Computed values

Crystal & Symmetry & Case & experiment & Theory & Remark & Result \\
\hline
TiTa2N3 & I4/mmm & - & - & PET-MAD-S 1.6 (machine-learned potential) & - & K0 266 GPa \\
cubic Laves phase YAl2 & - & - & bulk modulus = 80 GPa & PBE & - & K0 80 GPa \\
Ag2FeF4 & P4122 & - & - & PBE+U & - & mean atomic volume 15.7 Å3/atom \\
AuIn4 & Ccce & (010) biaxial strain, ε = +2% & - & PET-MAD-S 1.6 (machine-learned potential) & - & E_strain 2.745 meV per atom; average in-plane stress (tensile positive) 0.756 GPa \\
ordered GaP0.25As0.75 & Pmm2 & lattice fixed to that of Al4PAs3 & GaP0.25As0.75 (alloy, F-43m): band gap = 1.72 eV (film, photoluminescence) & HSE06 & - & calculated smallest direct gap 1.409 eV \\
Sn3PtSe8 & C2/m & - & - & r2SCAN & - & calculated smallest direct gap 1.096 eV \\
Al3P2As & P3m1 & -0.5% uniaxial strain along [0001] & - & PBE+D3(BJ) & - & calculated band gap Eg 1.38 eV \\
Pb2TiSnO6 & P4mm & +2% biaxial strain in the (001) plane, other dimensions held & - & PBEsol & - & E_strain 10.19 meV per atom; average in-plane stress (tensile positive) 6.325 GPa \\
CdHg2Zn2S5 & Imm2 & -1.5% biaxial strain in the (010) plane & - & PET-MAD-S 1.6 (machine-learned potential) & - & mean atomic volume 22.7 Å3/atom \\
ordered In0.5Al0.5As0.5Sb0.5 & Ima2 & atomic ordering with Cm symmetry & - & PET-OMAD-S+D3(BJ) (machine-learned potential) & - & energy per atom referenced to the Pm atomic arrangement -2.356 meV per atom \\
ordered Sc0.5In0.25Al0.25N & P2/m & - & - & PBE & - & calculated smallest direct gap 1.520 eV \\
Li2BiSbO6 & R3 & - & - & PBEsol & - & density ρ 6.143 g/cm^3; average nearest-neighbour interatomic distance 2.034 angstrom; a-axis lattice constant 5.351 angstrom; lattice parameter c 14.41 angstrom; average Sb-site bond length (6 nearest neighbors) 2.014 angstrom \\
ordered Sn0.5Ge0.5Se2 & P2/m & uniaxial strain ε = +2% along [001] & - & SCAN & - & calculated band gap Eg 0.00 eV \\
TiTe2 & - & 2D sheet & - & LDA & doubtful & WF 5.43 eV \\
Al3Se2S & - & 2D sheet & - & r2SCAN & doubtful & electron effective mass 0.52 m0 \\
Ag2As2SnS6 & P-3 & - & - & rev-vdW-DF2 & doubtful: it relaxed to a cell whose proportions differ from the given one's by over 8% & lowest Γ-point phonon frequency excluding acoustic modes (imaginary reported as negative) 25.99 cm-1 \\